DFT results

According to r²SCAN+D3, Ag₂Lu (#139) has a volume of 19.6 Å³/atom. At the r²SCANh level, ErCl3 (C2/m) shows a volume of 31.1 Å³/atom. At the PBE level, C14 Al₂Hf shows a volume of 17.4 Å³/atom. As measured, Sn4Ni3 (C2/m) has a volume of 17.86 Å³/atom (diffraction). According to PBEsol, Sn₄Ni₃ (#12) has a volume of 17.5 Å³/atom. Experiment gives RhHf (Pm-3m) a volume of 16.80 Å³/atom (diffraction). At the PBEsol level, RhHf (#221) shows a volume of 16.8 Å³/atom. As measured, LuLa3Se6 (Pnnm) has a volume of 26.68 Å³/atom (193 K, diffraction). At the revPBE level, LuLa₃Se₆ (#58) shows a volume of 28.2 Å³/atom. In experiments on GdFe3(BO3)4 (R32), the volume is 9.87 Å³/atom (297 K, diffraction). According to r²SCANh, GdFe3(BO3)4 (R32) has a volume of 10.0 Å³/atom. According to optB86b-vdW, chalcopyrite GaCuTe₂ has a volume of 27.6 Å³/atom. In experiments on SrSO4 (Pnma), the volume is 12.83 Å³/atom (diffraction). At the RPBE level, celestine (SrSO4) (Pnma) shows a volume of 14.2 Å³/atom. When SnNiZr (F-43m) is measured, the volume is 19.04 Å³/atom (diffraction). At the PBE0 level, SnNiZr half-Heusler shows a volume of 18.9 Å³/atom. According to vdW-DF2, WB₄ (#194) has a volume of 8.6 Å³/atom. Experiment gives Tl6SeI4 (P4/mnc) a volume of 37.04 Å³/atom (diffraction). According to B3LYP, Tl₆SeI₄ (#128) (remark: it relaxed far from the starting structure) has a volume of 47.6 Å³/atom. In experiments on CdCr2Se4 (Fd-3m), the volume is 22.12 Å³/atom (diffraction). At the r²SCANh level, spinel CdCr2Se4 (Fd-3m) shows a volume of 22.5 Å³/atom. In the lab, Mo3Fe2O8 (P63mc) shows a volume of 11.20 Å³/atom (diffraction). At the rev-vdW-DF2 level, kamiokite (Mo₃Fe₂O₈) shows a volume of 11.0 Å³/atom. In experiments on LiInS2 (Pna21), the volume is 22.43 Å³/atom (diffraction). At the PBE+D3 level, LiInS2 (Pna21) shows a volume of 22.2 Å³/atom. Measurements on InGdBa2Se5 (Cmc21) find a volume of 29.57 Å³/atom (153 K, diffraction). According to RPBE, InGdBa₂Se₅ (#36) has a volume of 32.7 Å³/atom. Experimentally, RhAs3 (Im-3) has a volume of 18.86 Å³/atom (diffraction). According to AM05, RhAs₃ (#204) has a volume of 18.8 Å³/atom. When BiPbO2Cl (Cmcm) is measured, the volume is 19.49 Å³/atom (diffraction). At the BLYP level, perite BiPbO₂Cl shows a volume of 22.0 Å³/atom. Measurements on LaP (Fm-3m) find a volume of 27.34 Å³/atom (diffraction). At the revPBE+D3 level, rocksalt LaP shows a volume of 26.5 Å³/atom. Experiment gives Nb2Mn4O9 (P-3c1) a volume of 11.74 Å³/atom (diffraction). According to r²SCAN+U, Nb₂Mn₄O₉ (#165) has a volume of 11.7 Å³/atom. Measurements on Al3Ta (I4/mmm) find a volume of 15.75 Å³/atom (293 K, diffraction). According to LDA, D022 Al₃Ta has a volume of 15.2 Å³/atom. In the lab, WCaO4 (I41/a) shows a volume of 13.04 Å³/atom (298 K, diffraction). According to HSE06, WCaO₄ (#88) has a volume of 13.2 Å³/atom. Experimentally, Hf3N4 (I-43d) has a volume of 10.75 Å³/atom (diffraction). At the HSE06 level, cubic Hf3N4 (I-43d) shows a volume of 10.7 Å³/atom. At the r2SCAN level, beta-NaBH₄ (#137) shows a volume of 8.9 Å³/atom.